DFT results

At the PET-OMat-S (machine-learned potential) level, V3CrAl5 (Imm2, no. 44) shows a shear modulus (Hill average) of 48.48 GPa, a Young's modulus (Hill average) of 128.1 GPa, a highest zone-centre vibration of the computed cell of 368.8 cm⁻¹, a Poisson's ratio (Hill average) of 0.321, a longitudinal speed of sound in a polycrystal of 6.472 km/s and a transverse speed of sound in a polycrystal of 3.321 km/s.

According to GGA-PBEsol, LiLuSTe (P3m1) (remark: without LO-TO splitting) has a top optical phonon of 386 cm-1.

At the DFT-LDA level, a neutral vacant Ge site (site 1 of 6) in SnGe6 (R-3m, no. 166) (42-site supercell) shows a density of states within about 0.4 eV of the Fermi level of 0.169 states/eV per atom.

At the r2SCAN+SOC level, SrNi10Au2B6 (P1) (close pair) shows a density of states within about 0.4 eV of the Fermi level of 0.432 states/eV per atom.

At the HSE level, the (010) HfPtSi surface (P2_1/m, no. 11) (film thickness 7.8 Å) shows a calculated band gap of 0.0 eV.

At the r²SCAN level, the (100) AgZnPS4 surface (I-4, no. 82) (film thickness 5.7 Å) shows a surface energy of 0.3 J/m2.

According to HSE, Mg4BC (P3m1, no. 156) has a density of states within about 0.4 eV of the Fermi level of 0.244 states/eV per atom.

At the GGA-PBEsol level, a neutral vacant Al site in Ti3AlN2 MAX phase (48-atom supercell, referenced to the pure elements) shows a defect formation energy of 3.4 eV.

According to HSE, the (010) surface of InGaP2 (Cm) (10.0 Å film) has a calculated smallest direct gap of 2.041 eV. Experimentally, bulk InGaP2 (alloy, F-43m) has a band gap of 1.9 eV (295 K).

At the GGA-PBEsol level, the (010) Pd3Cu2In surface (Cmmm, no. 65) (film thickness 12.3 Å) shows a work function of 4.6 eV.

At the r²SCAN level, a neutral vacant Zr site in HfZrVS6 (R3, no. 146) (36-site supercell) shows a density of states within about 0.4 eV of the Fermi level of 0.158 states/eV per atom, a net spin moment of the cell of 0.000 μB and a largest spin moment on one atom of 0.000 μB.

According to r²SCAN, NbMo4Cr (P4/mmm, no. 123) has a volume of 15 Å³/atom.

At the HSE level, the (010) SrCF surface (C2/m, no. 12) (film thickness 10.2 Å) shows a calculated band gap of 4.5 eV.

At the GGA-PBEsol level, the (010) MgBe2Te3 surface (Cc, no. 9) (film thickness 12.6 Å) shows a surface energy of 0.4 J/m2.

According to GGA-PBEsol, Mn substituting for Fe in Fe2TlS2 (I4/mmm) (1 in 10) has a density of states within about 0.4 eV of the Fermi level of 0.420 states/eV per atom.

At the PET-OMat-S+D3(BJ) (machine-learned potential) level, a neutral vacant Sb site (site 2 of 3) in Sb3Te2S (P-3m1, no. 164) (48-atom supercell, referenced to the pure elements) shows a defect formation energy of 0.7 eV.

According to SevenNet-0+D3(BJ) (machine-learned potential), a Sr-for-Nb substitution in Li3NbO4 (lithium orthoniobate) (I-43m, no. 217) (on 1 of 4 sublattice sites) has a substitution energy of 8.3 eV.

At the WC level, I substituting for S (3-fold site) in Ag2Cr2SiS6 (C2/m) (1 in 18) (remark: not the ground state) shows a net spin moment of the cell of 17 μB and a largest spin moment on one atom of 2.736 μB.

At the AM05 level, a neutral F vacancy (2-fold site) in CsCOF3 (P21/c) (24-atom cell) shows a net spin moment of the cell of 1 μB and a largest spin moment on one atom of 0.594 μB.

According to r2SCAN+rVV10, a Ga-for-Pt substitution in 1T-platinum disulfide (P-3m1, no. 164) (on 1 of 9 sublattice sites) has a lattice constant a of 3.550 Å, a lattice constant c of 5.115 Å, a mean distance from the doped site to its 6 nearest neighbours of 2.434 Å and a change in volume per atom of -1.716 %.

At the r2SCAN+D3(BJ)-ATM level, a neutral Sr vacancy (site 1 of 2) in Sr3TaTi2O9 (P-3m1) (30-atom cell, from the pure elements) shows a defect formation energy of 4.1 eV.

At the HISS+SOC level, W2MoSiC4 (P3m1, no. 156) shows a calculated band gap of 0.0 eV.

At the r²SCAN level, the (001) Ti5NbIr6 surface (Immm, no. 71) (film thickness 12.2 Å) shows a mean distance to the nearest neighbour of 2.613 Å, a distance between the film's outermost nuclei of 10.62 Å and a shortest distance between two atoms of 2.496 Å.

According to HSE, a Re-for-Mg substitution in NiAs-type magnesium telluride (on 1 of 18 sublattice sites) has a calculated gap between filled and empty levels of 0.790 eV, a net spin moment of the cell of 1 μB and a largest spin moment on one atom of 0.950 μB.